Calculations on Rb2AgCoCl6 [P-3m1] with WC yield an isotropic shear modulus μ (Hill approximation) of 5.67 GPa, a Young's modulus (Voigt–Reuss–Hill average) of 14.81 GPa, an elastic constant C11 of 29.35 GPa, an elastic constant C12 of 8.34 GPa and an elastic constant C13 of 1.57 GPa. With HSE03, we obtain for tetragonal Nb5Se4 [I4/m, no. 87] a theoretical electronic band gap of 0.00 eV. As measured, it has a band gap of 0 eV (a metal, no gap). With hybrid DFT (HSE06), we obtain for the orthorhombic La3Mn2N5(100) surface [Immm, no. 71] (7.2 Å slab) (remark: not the ground state) a net magnetization of 0.50 Bohr magnetons per atom. With rVV10, we obtain for Ni at the Cu position (Ni_{Cu}) in cubic AsCuPd2 [Fm-3m, no. 225] (site fraction 1/8) a DOS near E_F (about ±0.4 eV) of 0.493 states/eV per atom. With DFT-PBEsol, we obtain for B at the C position (B_{C}) (site 1 of 4) in monoclinic ordered Sn0.125Si0.875C [C2, no. 5] (site fraction 1/24) (remark: doubtful: the cell isn't fully relaxed) a substitutional energy of 2.00 eV. With DFT-PBEsol, we obtain for trigonal ordered Cd4.5Zn6.5AlO12 [P31m, no. 157] (middle one of the dopant pairs) (remark: doubtful: the reference from which the result counts may be unsound) an energy change ΔE on forming the pair from isolated defects of 0.987 eV. Calculations on a neutral vacancy on the Au sublattice (V_{Au}) in orthorhombic AuBaSn [Imm2, no. 44] (24-atom supercell, elemental reference states) with DFT-PBEsol yield a defect formation enthalpy ΔH_f of 1.35 eV. Calculations on the rhombohedral AlFe3Ge(10-11) surface [R-3m, no. 166] (8.4 Å slab) with DFT-PBEsol yield a net magnetization of 0.96 Bohr magnetons per atom. Calculations on tetragonal HfS [I4_1md, no. 109] with DFT (r2SCAN) yield a formation energy per atom of -1.68 eV/atom. Calculations on the rhombohedral AuMn2N(11-20) surface [R-3m, no. 166] (4.3 Å slab) with PBEsol+SOC (remark: doubtful) yield a specific surface energy of 1.80 J/m2. Calculations on the hexagonal Fe6HfSn6(10-11) surface [P6/mmm, no. 191] (8.1 Å slab) with mBEEF (remark: not the ground state) yield a workfunction of 4.49 eV. With hybrid DFT (HSE06), we obtain for C at the P position (C_{P}) in monoclinic InK2NaP2 [C2/c, no. 15] (site fraction 1/8) a theoretical largest energy gap near the Fermi level of 1.367 eV, a theoretical energy of the lowest unoccupied state relative to the highest occupied state of 1.367 eV, a total spin magnetic moment of the cell of 1 Bohr magnetons and a maximum local spin moment of 0.593 Bohr magnetons. With DFT (r2SCAN), we obtain for the (100) surface of CuNiO2 [C2/m] (12.1 Å film) (remark: doubtful) a workfunction of 4.57 eV. With DFT-PBEsol, we obtain for a neutral vacancy on the Se sublattice (V_{Se}) (next to 3 Cd and 3 Sn) in rhombohedral CdSe4Sn3 [R-3m, no. 166] (supercell size: 32 atoms) a theoretical energy of the lowest unoccupied state relative to the highest occupied state of 0.000 eV. Calculations on Mg at the La position (Mg_{La}) in triclinic Ba2LaO6Ru [P-1, no. 2] (site fraction 1/4) with PBEsol+DMFT (remark: not the ground state) yield a max. long-lived d moment (PM state) of 2.240 Bohr magnetons and a largest instantaneous d-shell magnetic moment of 2.596 Bohr magnetons. Calculations on rhombohedral Ge4Si9Sn [R3m, no. 160] with r2SCAN-L yield a DOS near E_F (about ±0.4 eV) of 0.069 states/eV per atom. Calculations on neutral Pt on the Al site (Pt_{Al}) (next to 1 Cu and 3 Pt) in monoclinic Al4CuPt [C2/m, no. 12] (supercell size: 36 atoms) with DFT (r2SCAN) yield an average outward breathing displacement of the defect's nearest neighbours of 0.096 Å and a largest displacement of a host atom of 0.162 Å. With r2SCAN+D3(BJ), we obtain for Cl at the Se position (Cl_{Se}) (site 2 of 6) in trigonal ordered MoS0.25Se1.5Te0.25 [P3m1, no. 156] (site fraction 1/24) a lattice constant a of 3.304 Å, a length of lattice vector c of 26.13 Å, a mean dopant–neighbour distance over the 3 closest atoms of 2.480 Å and a ΔV_atom/V_atom of -0.526 %. Calculations on TiSiO4 [I41md] with rigid-ion Morse (force field) yield a max. Γ phonon freq. (computed cell) of 982.6 1/cm. Calculations on H at the O position (H_{O}) (3-fold site) in monoclinic FLuO3Se [P2_1/m, no. 11] (site fraction 1/12) with DFT (r2SCAN) yield a total spin magnetic moment of the cell of 1 Bohr magnetons. Calculations on monoclinic ordered Al0.75In0.25As0.25Sb0.75 [Cm, no. 8] with DFT-PBEsol yield an average volume per atom of 28.8 Å³/atom. Calculations on orthorhombic Al5Co2Ni2Rh [Amm2, no. 38] with DFT (r2SCAN) yield a DOS near E_F (about ±0.4 eV) of 0.461 states/eV per atom. With DFT (LDA), we obtain for the (100) surface of CrB-type ScSi [Cmcm] (4.0 Å film) (remark: doubtful: it includes the strain energy of another functional's geometry) a specific surface energy of 2.07 J/m2. Calculations on a neutral Se-on-Sn antisite (next to 4 S and 2 Se) in VSn3S6Se2 [Cm] (24-atom cell) with DFT-PBEsol yield a DOS near E_F (about ±0.4 eV) of 0.323 states/eV per atom, a spin polarisation near the Fermi level of 42.95 %, a total spin magnetic moment of the cell of 1.93 Bohr magnetons and a maximum local spin moment of 1.069 Bohr magnetons. Calculations on tetragonal Mg4Pt5Ti [P4/mmm, no. 123] with hybrid DFT (HSE06) yield a DOS near E_F (about ±0.2 eV) of 0.344 states/eV per atom. Calculations on the orthorhombic Ag2Cu7(110) surface [Immm, no. 71] (8.4 Å slab) with DFT (r2SCAN) yield a DOS near E_F (about ±0.2 eV) of 0.281 states/eV per atom. Calculations on the (100) surface of CoPd2 [C2/m] (9.7 Å film) with DFT (r2SCAN) yield a net magnetization of 0.92 Bohr magnetons per atom. Calculations on the monoclinic AsSb3Sc6Se2(010) surface [C2/m, no. 12] (17.7 Å slab) with TASK yield a workfunction of 3.16 eV. With DFT-PBEsol, we obtain for the (010) surface of NbPtGe [P21/m] (3.9 Å film) a specific surface energy of 1.89 J/m2. Calculations on the tetragonal BaGaMgSn2(100) surface [I-4m2, no. 119] (7.0 Å slab) with DFT (r2SCAN) yield a workfunction of 3.43 eV. With DFT (r2SCAN), we obtain for the tetragonal CrRh4(110) surface [I4/m, no. 87] (8.4 Å slab) (remark: doubtful) a workfunction of 4.49 eV. With DFT-PBEsol, we obtain for Zn substituting for Mg (10-fold site) in Mg12Sc [I4/mmm] (2.08% Zn) a DOS near E_F (about ±0.4 eV) of 0.479 states/eV per atom.